BaMgSi4O10 (P4/ncc) | DFT-r2SCAN (remark: with most of the surface rearranged) | elongation ratio of the Wulff shape 1 | sphericity of the equilibrium crystal shape 0.85
GdO (P3m1) | r2SCAN+rVV10 | density 8.29 g/cm^3 | formation energy with respect to competing phases 38 meV per atom | cohesive energy 6.67 eV/atom | density of states at the Fermi energy 0.13 per eV per atom
monoclinic Nb3O4(PO4)2F (P21/c), hydrogen in an interstitial position | the study of a defect in HSE06 (in r2SCAN+rVV10's lattice) | depth of the hydrogen interstitial donor level below the conduction band edge, from HSE06 0.01 eV | HSE06 energy separation between the deepest defect level and the nearest band edge 0.01 eV | HSE06 defect formation energy of interstitial hydrogen in the +1 charge state (Fermi level at the VBM, H2 gas reservoir) -3.02 eV
triclinic (CO2)3(BCl3) (P1) | DFT-HSE06 | calculated bandgap 6.2 eV
Sc3Sb2N2 (P-3m1) | DFT-r2SCAN | E_f -1.4 eV/atom
tetragonal ZrTc4Ge2 (P42/mnm), (110) face | the study of adsorption in BEEF-vdW (on RPBE's structures) | BEEF-vdW error estimate for E_ads(N) 0.34 eV
tetragonal HfPt2 (I4/mmm), (110) face | DFT-r2SCAN | surface energy σ 1.5 J m-2
tetragonal Y2BiO2 (I4/mmm), (105) face | DFT-r2SCAN | work function Φ 3.7 eV
HfMnP (Pnma) | DFT-r2SCAN | site magnetic moment (max.) 2.35 Bohr magnetons | μ_0M_s 0.56 T | magnitude of the spin polarisation of the Fermi-level density of states 48 % | ferromagnetic stabilization energy relative to the lowest competing magnetic order 14 meV per magnetic atom [measured: saturation moment per atom = 0.6667 μB (orthorhombic TiNiSi-type, 2 K, magnetometry)]
ScHf8TiN12 (C2/m), (10-2) surface | DFT-r2SCAN | surface energy σ 1.5 J m-2
rhombohedral Nb4Fe5Al3 (R-3m) | DFT-r2SCAN | density 7.10 g/cm^3 | cohesive energy 5.22 eV/atom | density of states at the Fermi energy 0.825 per eV per atom
monoclinic calcium tungsten oxide (P2/c) | DFT-r2SCAN | density 6.27 g/cm^3 | cohesive energy 6.41 eV/atom [measured: CaWO4 (scheelite, I41/a): density = 6.06 g/cm³ (298 K)]
rhombohedral (NH4)6Tl3Mg8RuF27 (R3), spin polarisation off | DFT-HSE06 | cell volume per atom 9 Å3/atom
trigonal Zr13Hg6N8 (P-3m1), (0001) face | DFT-PBEsol | work function Φ 4.5 eV
cubic NaBa4B3N6 (Im-3m) | DFT-PBEsol | shear elastic modulus 32 GPa | modulus of elasticity 83 GPa
tetragonal Ba4Al6O12(O2) (I-42m) | DFT-HSE06 | calculated Eg (direct) 4.00 eV